First-principles data

orthorhombic TlPdSe (thallium palladium selenide) (Pnma) | r2SCAN | mass density 7.90 g/cm³ | decomposition energy ΔEd (compound minus competing phases) 123 meV atom⁻¹ | atomization energy per atom 3.20 eV/atom | DOS at the Fermi level 0.33 per eV per atom
SrPd2Pt3 (P6/mmm), (10-11) surface | PBEsol | surface energy γ 1.7 J/m2
orthorhombic Sc-Cu compound Sc₃Cu (Pnma) | r2SCAN | K0 64 GPa
fluorite-type uranium dinitride | HSE06 | theoretical minimum direct band gap 1.77 eV | theoretical band gap with SOC 1.36 eV
orthorhombic Al₂VO₄ (aluminum vanadium oxide) (Imma), neutral missing vanadium atom, V-rich regime | r²SCAN+U | formation enthalpy 0.7 eV
wurtzite beryllium oxide | HSE06 | theoretical minimum direct band gap 9.58 eV [measured: band gap 10.6 eV]
Th2MgGe2 (P4/mbm), (110) surface | r2SCAN | work function φ 3.4 eV
monoclinic La₃B₂N₅ (P2₁/c), (100)-oriented surface | r2SCAN | surface energy γ 1.2 J/m2
orthorhombic potassium cadmium trichloride (KCdCl₃) (Pnma) | r2SCAN | net magnetization 0.0 Bohr magnetons per atom
monoclinic diindium pentatelluride (In₂Te₅) (C2/m) | the study of doping limits (r²SCAN+rVV10, against HSE06's band edges) | n-type doping limit below the CBM 0.03 eV | lowest Fermi level attainable by p-type doping, referenced to the VBM 0.00 eV
Bi12Sc11InO48 (C2) | HSEsol | theoretical energy band gap 2.8 eV
SbSiTe3 (R-3) | r²SCAN+rVV10 | shear modulus of elasticity 14 GPa | elastic modulus 35 GPa
monoclinic MgCoGe₂O₆ (C2/c) | r²SCAN+U | mass density 4.91 g/cm³ | decomposition energy ΔEd (compound minus competing phases) 8 meV atom⁻¹
tetragonal YC2 (I4/mmm), (110) surface, slab: large | RPBE | RPBE adsorption energy of OH -1.01 eV
monoclinic Sr₂GdMoO₆ (strontium gadolinium molybdenum oxide) (P2₁/c) | r²SCAN+U | mass density 6.14 g/cm³ | decomposition energy ΔEd (compound minus competing phases) 10 meV atom⁻¹
Ruddlesden–Popper Sr₃Ti₂O₇ (I4/mmm) | r2SCAN | mass density 5.05 g/cm³ | decomposition energy ΔEd (compound minus competing phases) -2 meV atom⁻¹ | atomization energy per atom 6.28 eV/atom
monoclinic ScGa₇Nb₈O₃₂ (scandium gallium niobium oxide) (Cm) | r²SCANh | net magnetization 0.0 Bohr magnetons per atom
orthorhombic InTe₂ (indium telluride) (Pnnm) | r²SCAN+rVV10 | E_f -0.3 eV/atom
monoclinic violet tungsten oxide | r²SCAN+U | mean atomic volume 13 Å³ per atom [measured: volume 13.16 Å³/atom (diffraction)]
cubic PtIn₆Ge₂O₉ (Fm-3m) | HSE06 | theoretical minimum direct band gap 2.64 eV | theoretical band gap with SOC 2.48 eV
monoclinic TlLaP₂S₆ (P2₁/c) | r2SCAN | shear modulus of elasticity 12 GPa | elastic modulus 31 GPa
rhombohedral Sr₃Ga₂O₆ (strontium gallium oxide) (R-3) | r²SCAN+rVV10 | theoretical energy band gap 3.4 eV
monoclinic monocalcium aluminate (CaAl₂O₄) (P2₁/c) | HSEsol | theoretical minimum direct band gap 6.30 eV | mass density 3.06 g/cm³ | decomposition energy ΔEd (compound minus competing phases) 40 meV atom⁻¹ [measured: density 2.972 g/cm³ (298 K)]
orthorhombic Li₂Pd₅Si (lithium palladium silicide) (Pbam) | r2SCAN | K0 138 GPa
tetragonal HgSb₂ (mercury antimonide) (I4₁22) | r2SCAN | theoretical energy band gap 0.0 eV
ScMo (P4/nmm) | r²SCAN+rVV10 | E_f 0.0 eV/atom
triclinic K₄UO₅ (potassium uranium oxide) (P-1), (-111)-oriented surface | r2SCAN | VBM depth below vacuum 3.6 eV
MgZnS2 (P-4m2) | r2SCAN | r2SCAN-calculated ε_inf 4.54
tetragonal Al₂SiTe (I-42d), cadmium dopant on an aluminum site | r²SCAN, against HSE06's band edges | acceptor energy level EA measured from the top of the valence band 0.24 eV | trap depth of the deepest defect level, relative to the nearest band edge 0.24 eV
orthorhombic AgTaWO₆ (silver tantalum tungsten oxide) (Ima2) | r2SCAN | mean atomic volume 15 Å³ per atom
rhombohedral ordered In₀.₅Ga₀.₅As₀.₅P₀.₅ (R3m) | derived from HSE06, and from the study of doping limits (r²SCAN, against HSE06's band edges) | doping-limit window width 2.42 eV
trigonal titanium(IV) carbonate (Ti(CO₃)₂) (P-3) | r²SCAN+rVV10 | E_f -2.0 eV/atom